Calculated properties

layered NbLiO2, neutral O vacancy, pure-element reservoirs, 32-atom supercell / MACE-MPA-0+D3(BJ) (machine-learned potential) / formation energy 5.7 eV
Ba2ZrSnO6 [P4/mmm], neutral Zr interstitial, 30-atom cell, from the pure elements / r2SCAN meta-GGA (remark: doubtful) / formation energy 5.1 eV
rock-salt TiN [Fm-3m, #225], neutral O in an interstitial position, 32-atom host supercell, N-rich regime / RPBE (remark: doubtful: it includes the strain energy of another functional's geometry) / formation energy 2.9 eV
CoB [Pnma, #62] / GGA-PBEsol / formation energy -0.5 eV per atom
SiGe [Imm2, #44], C on the Ge site, -1.2% (110) epitaxial strain, dopant fraction 1/16 / GGA-PBE / lattice constant a 3.921 Å / lattice constant b 3.906 Å / lattice constant c 5.545 Å / mean distance from the doped site to its 4 nearest neighbours 2.018 Å / change in volume per atom -2.133 %
W2SSe3 [P2/m, #10], two-dimensional (2D) nanosheet, 2-layer-thick film / revPBE / ionization energy 4.6 eV
NiAs-type CrSb(11-20) [P63/mmc, #194], film thickness 4.0 Å / GGA-PBE / density of states within about 0.4 eV of the Fermi level 0.513 states/eV per atom / spin polarisation near the Fermi level 66.03 % / largest spin moment on one atom 3.160 μB
Cd3MgS3Se [R3m, #160], neutral Cd vacancy (next to 1 S and 3 Se), calculated in a cell of 32 atoms / DFT-LDA / calculated widest gap near the Fermi level 1.316 eV / calculated gap between filled and empty levels 0.000 eV
delafossite CoPdO2(11-20) [R-3m, #166], film thickness 4.3 Å / GGA-PBEsol / work function 4.7 eV; vs measured: CoPdO2 (R-3m): work function = 7.8 eV (single crystal, (0001) face, scanning tunnelling microscopy)
MoSeTe [R3m, #160], two-dimensional (2D) nanosheet, 4-layer-thick film / PET-OMAD-S+D3(BJ) (machine-learned potential) / cleavage energy 1.0 J/m²
Bi3Sr(111) [Pm-3m, #221], film thickness 14.4 Å / GGA-PBEsol / density of states within about 0.2 eV of the Fermi level 0.611 states/eV per atom
rock-salt CaO(110) [Fm-3m, #225], film thickness 5.1 Å / MACE-MPA-0 (machine-learned potential) / surface energy 1.6 J/m²; vs measured: CaO (Fm-3m): mean surface energy = 1.31 J/m² (298 K, surface enthalpy)